First-principles data

Compound	Symmetry	System	Method	Remark	Result	experimental value
CdSbS2Br	No. 12	-	r2SCAN meta-GGA	-	volume 25.3 Å³/atom	volume = 24.56 Å³/atom (293 K, diffraction)
SnHPO3	No. 9	-	r2SCAN+rVV10	-	volume 14.0 Å³/atom	volume = 14.62 Å³/atom (295 K, diffraction)
Ti3VNi3	P-6m2	-	r2SCAN meta-GGA	-	largest atomic moment 1.72 μB; magnetisation 0.00 T; size of the spin polarisation at Fermi level 0.0 %; lead of parallel spins over the best other order -93 meV per magnetic atom	-
K2Pb2Te3	No. 199	-	r2SCAN+rVV10	-	energy of formation -0.79 eV/atom	-
Tl3PbInTe3	No. 42	-	r2SCAN+rVV10	-	shear modulus 16 GPa; Young's modulus 40 GPa	-
Te3O7	No. 5	-	HSE06 hybrid DFT	-	calculated band gap 3.65 eV	-
LiFe2OF5	No. 109	-	r2SCAN+U	-	largest atomic moment 4.05 μB; magnetisation 0.00 T; lead of parallel spins over the best other order -106 meV per magnetic atom	-
WO3	No. 197	-	r2SCAN+rVV10	-	shear modulus 35 GPa; Young's modulus 85 GPa	-
SrLa2Hg6	P6/mmm	-	r2SCAN meta-GGA	-	volume 27.1 Å³/atom	-
LuBiO4	No. 15	-	DFT (PBE)	-	energy of formation -1.95 eV/atom	-
Tl2EuF8	No. 139	-	r2SCAN+rVV10	the magnetic order is undecided	net moment 0.58 μB/atom	-
K3Fe2Cl9	P-3m1	-	r2SCAN+U+rVV10	-	calculated least direct gap 2.23 eV	-
LaAuSb2	No. 129	-	r2SCAN+rVV10	-	energy of formation -0.87 eV/atom	-
Mn6B2H	No. 140	-	r2SCAN meta-GGA	-	volume 10.3 Å³/atom	-
Li5Mg3MoO8F	No. 1	-	r2SCAN meta-GGA	-	calculated band gap 2.38 eV	-
Cs2Mn3S4	C222	-	r2SCAN meta-GGA	-	net moment 0.56 μB/atom	-
SrGe(BO3)2	No. 205	NSP calculation	r2SCAN meta-GGA	-	volume 10.1 Å³/atom	-
ZnGaO(PO4)	No. 12	-	HSE06 hybrid DFT	-	calculated band gap 5.25 eV	-
Na3Fe(PO4)2	No. 12	-	r2SCAN meta-GGA	-	calculated band gap 1.90 eV	-
NaZnP	No. 62	-	LAK	-	net moment 0.00 μB/atom	-
Ba2FeO3Br	No. 129	-	r2SCAN+U	-	net moment 0.00 μB/atom	-
CrO(OH)	P213	-	r2SCAN+rVV10	-	volume 7.4 Å³/atom	CrO(OH) (Pmn21): volume = 7.82 Å³/atom (diffraction)
WSeS	No. 160	-	r2SCAN+D4	-	calculated band gap 1.13 eV	WSeS (R3m): optical gap = 1.84 eV (film, 1 layer, photoluminescence band centre)
palmierite-type Sr3(PO4)2	-	-	r2SCAN+rVV10	-	volume 12.6 Å³/atom	volume = 12.76 Å³/atom (diffraction)